crystal, symmetry, case, expt., theory, remark, result
Rb₂ZrClBr₅, I4mm, "neutral Cl antisite on the Br site (1-fold site), 36-atom host supercell", -, GGA-PBEsol, -, computed largest eigenvalue gap in the neighborhood of the Fermi level 2.623 eV; computed HOMO-LUMO gap 2.623 eV
ordered Rb₀.₈K₀.₂F, I4/m, -, -, HSE, -, computed largest eigenvalue gap in the neighborhood of the Fermi level 7.710 eV; computed HOMO-LUMO gap 7.710 eV
SrCa₃Hf₄O₁₂, Pm, "Sb dopant on a Ca site (site 2 of 3), 1-in-6 replacement", -, HSE, -, computed largest eigenvalue gap in the neighborhood of the Fermi level 2.486 eV; computed HOMO-LUMO gap 1.942 eV; net spin magnetisation per cell 1 Bohr magnetons; maximum spin magnetic moment on a single atom 0.183 Bohr magnetons
SrY2F8, C2, "S substituting for F (site 3 of 4), 1 in 24", -, r²SCAN, -, computed largest eigenvalue gap in the neighborhood of the Fermi level 3.402 eV; computed HOMO-LUMO gap 1.839 eV
GaBNP, Pmc2₁, "neutral P monovacancy, 32-atom host supercell", -, HSE, -, computed largest eigenvalue gap in the neighborhood of the Fermi level 1.267 eV; computed HOMO-LUMO gap 0.000 eV
MgZn₅O₆, Pm, -, -, HSE, -, computed largest eigenvalue gap in the neighborhood of the Fermi level 2.726 eV; computed HOMO-LUMO gap 2.726 eV
Hf₂TiSnS₈, P3m1, -, -, M08-HX, -, computed largest eigenvalue gap in the neighborhood of the Fermi level 3.906 eV; computed HOMO-LUMO gap 3.906 eV
MoOCl₄, I4, "N dopant on an O site, 1-in-4 replacement", -, r²SCAN+D3(BJ), -, computed largest eigenvalue gap in the neighborhood of the Fermi level 1.320 eV
IrIn2BiO8, Cmmm, -, -, HSE, not the ground state; doubtful, computed largest eigenvalue gap in the neighborhood of the Fermi level 1.413 eV
TaPO5, P4/nmm, "neutral O interstitial, 28-atom cell", -, DD-RSH-CAM, -, computed largest eigenvalue gap in the neighborhood of the Fermi level 6.253 eV; computed HOMO-LUMO gap 6.253 eV
In₂SnS₅, P1, "Al dopant on an In site (site 1 of 2), 1-in-8 replacement", -, r²SCAN+D3(BJ), -, computed largest eigenvalue gap in the neighborhood of the Fermi level 1.875 eV; computed HOMO-LUMO gap 1.875 eV
NaTlS₃, Cm, "neutral Na antisite on the Tl site, 30-atom host supercell", -, DSH, -, computed largest eigenvalue gap in the neighborhood of the Fermi level 2.544 eV; computed HOMO-LUMO gap 2.544 eV
CdZn₇S₆Se₂, Cm, "As dopant on a S site (site 1 of 6), 1-in-12 replacement", -, HSE, doubtful, computed largest eigenvalue gap in the neighborhood of the Fermi level 1.454 eV; net spin magnetisation per cell 1 Bohr magnetons; maximum spin magnetic moment on a single atom 0.299 Bohr magnetons
B8 BaO, -, "As dopant on an O site, 1-in-24 replacement", "undoped BaO (rocksalt, Fm-3m): band gap 4.0 eV", PBEsol0, -, computed largest eigenvalue gap in the neighborhood of the Fermi level 2.007 eV; computed HOMO-LUMO gap 2.007 eV; net spin magnetisation per cell 1 Bohr magnetons; maximum spin magnetic moment on a single atom 0.587 Bohr magnetons
ScAgSe₂, R3m, -, -, DSH, -, computed largest eigenvalue gap in the neighborhood of the Fermi level 2.128 eV; computed HOMO-LUMO gap 2.128 eV
InAl₃P₃As, Pmm2, -, -, GW (G0W0 from r²SCAN), -, computed largest eigenvalue gap in the neighborhood of the Fermi level 2.120 eV; computed HOMO-LUMO gap 2.120 eV
SnSe₅, C2/m, "Pb dopant on a Sn site, 1-in-6 replacement", -, HISS, doubtful, computed largest eigenvalue gap in the neighborhood of the Fermi level 0.755 eV; computed HOMO-LUMO gap 0.755 eV
low-temperature monoclinic BiPO₄, -, "Sb dopant on a P site, 1-in-4 replacement", "undoped BiPO4 (P21/c): band gap 3.87 eV (powder, diffuse reflectance)", DD-RSH-CAM, -, computed largest eigenvalue gap in the neighborhood of the Fermi level 5.585 eV; computed HOMO-LUMO gap 5.585 eV
SnGe₅Se₅Te, P3m1, "neutral Te monovacancy, 48-atom host supercell", -, HSE, -, computed largest eigenvalue gap in the neighborhood of the Fermi level 0.389 eV; computed HOMO-LUMO gap 0.389 eV
Al₂SSe₂, I4₁md, "Cl dopant on a S site, 1-in-6 replacement", -, r²SCAN+rVV10, doubtful, computed largest eigenvalue gap in the neighborhood of the Fermi level 2.305 eV
stannite-type Cu₂HgSiTe₄, -, "Pt dopant on a Si site, 1-in-5 replacement", -, HSE, doubtful, computed largest eigenvalue gap in the neighborhood of the Fermi level 0.207 eV; computed HOMO-LUMO gap 0.207 eV
Fr₂LuAgBr₆, I4/mmm, -, -, SCAN+rVV10, -, computed largest eigenvalue gap in the neighborhood of the Fermi level 3.366 eV; computed HOMO-LUMO gap 3.366 eV
Pb7S5Se2, C2/m, -, -, HLE16, -, computed largest eigenvalue gap in the neighborhood of the Fermi level 1.525 eV; computed HOMO-LUMO gap 1.525 eV
InGa3Se3S, R3m, -, -, HSE06+D3(BJ), -, computed largest eigenvalue gap in the neighborhood of the Fermi level 1.692 eV; computed HOMO-LUMO gap 1.692 eV
Mg2SiO4, P-3m1, "Bi substituting for Mg (site 2 of 2), 1 in 12", "undoped Mg2SiO4 (forsterite, Pnma): band gap 8.8 eV (298 K, approximate value)", DSH, -, computed largest eigenvalue gap in the neighborhood of the Fermi level 3.599 eV; computed HOMO-LUMO gap 3.362 eV; net spin magnetisation per cell 1 Bohr magnetons; maximum spin magnetic moment on a single atom 0.204 Bohr magnetons
α-TeO2, P41212, -, "band gap 3.58 eV (powder, 295 K, diffuse reflectance)", DD-RSH-CAM, -, computed largest eigenvalue gap in the neighborhood of the Fermi level 4.884 eV; computed HOMO-LUMO gap 4.884 eV
Sr2H2BrI, P4mm, "neutral Sr vacancy (site 1 of 2), 24-atom cell", -, GGA-PBEsol, -, computed largest eigenvalue gap in the neighborhood of the Fermi level 3.506 eV; computed HOMO-LUMO gap 0.000 eV
Cu2CdSnTe4, I-42m, "Se substituting for Te, 1 in 16", -, r²SCAN+D3(BJ)-ATM, -, computed largest eigenvalue gap in the neighborhood of the Fermi level 0.383 eV; computed HOMO-LUMO gap 0.164 eV
Be₂SnGeP₄, I-4, "Pb dopant on a Ge site, 1-in-4 replacement", -, r²SCAN, -, computed largest eigenvalue gap in the neighborhood of the Fermi level 0.929 eV; computed HOMO-LUMO gap 0.929 eV
Ti₂VO₆, P4₂/mnm, "neutral vanadium monovacancy, 36-atom host supercell", -, r²SCAN0, -, computed largest eigenvalue gap in the neighborhood of the Fermi level 2.270 eV; computed HOMO-LUMO gap 0.000 eV; maximum spin magnetic moment on a single atom 0.125 Bohr magnetons
Cu2CdSiS4, Pmn21, -, "band gap 2.45 eV (wurtz-stannite, 300 K, indirect)", SOGGA11, -, computed largest eigenvalue gap in the neighborhood of the Fermi level 1.033 eV; computed HOMO-LUMO gap 1.033 eV
Ga₃AlP₂As₂, Cmm2, -, -, HSE, -, computed largest eigenvalue gap in the neighborhood of the Fermi level 1.917 eV; computed HOMO-LUMO gap 1.917 eV